CuGaSeTe in I2₁2₁2₁ by PBEsol+D3(BJ) -> volume 23 Å³/atom
Sn₂SrTe₃ in P3̄m1 by PET-OMat-S (machine-learned potential) (remark: without LO-TO splitting) -> highest zone-center phonon frequency 133 cm-1
Mg2RuZn in Imm2 by PBEsol -> density of states within about 0.2 eV of the Fermi level 0.488 states/eV per atom, mean Fermi velocity 4.649 10⁵ m/s, shear modulus (Hill average) 43.44 GPa, Young's modulus (Hill average) 111.8 GPa, Drude plasma energy (mean over directions) 4.540 eV, resistivity times mean free path, ρλ (mean over directions) 12.31 10⁻¹⁶ Ω m²
Ag₂Pd₃Sn₂ in R3m, at the lattice parameters of Mg₂Pd₃Sn₂ by r2SCAN -> mean distance to the nearest neighbour 2.721 Å, mean distance from the Ag site to its first shell of neighbours 2.984 Å
AlIn₂N₅Sc₂ in R3m, at 4 GPa by r2SCAN -> lattice constant a 3.161 Å, lattice constant c 38.35 Å, density 6.253 g/cm³, mean distance to the nearest neighbour 2.202 Å, shortest distance from In to its first shell of neighbours 2.279 Å, longest distance from In to its first shell of neighbours 2.309 Å
rock salt germanium selenide in Fm3̄m by HISS -> calculated band gap 0.6 eV; vs experiment: GeSe (Pnma): band gap = 1.08 eV (powder, optical reflectance)
CdPb₃Se₂Te₂ in R3m, at the lattice parameters of Hg₃CdSe₂Te₂ by M06-SX -> calculated smallest direct gap 0.858 eV
wurtzite indium phosphide in P6₃mc by GFN1-xTB (tight binding) -> volume 27 Å³/atom; vs experiment: InP (F-43m): volume = 25.41 Å³/atom (diffraction)
Mo₂S₈TaV in Pmm2, under +4.5% shear between [010] and [100] by rVV10 -> lowest optical phonon at the zone centre (negative if imaginary) 19.86 cm⁻¹
AgCoP in P4/nmm by PBEsol+DMFT -> largest lasting moment of a d shell in the paramagnet 0.216 μB, largest instantaneous moment of a d shell 1.389 μB, mass enhancement of the quasiparticles 1.284
AlFeMnW in F4̄3m, -1% (001) biaxial strain by r2SCAN+rVV10 -> density of states within about 0.2 eV of the Fermi level 0.145 states/eV per atom, energy relative to the unstrained cell 4.189 meV/atom, mean in-plane stress, positive in tension -5.534 GPa
Ta9Sn2Pb in C2/m by HSE06 -> volume 19 Å³/atom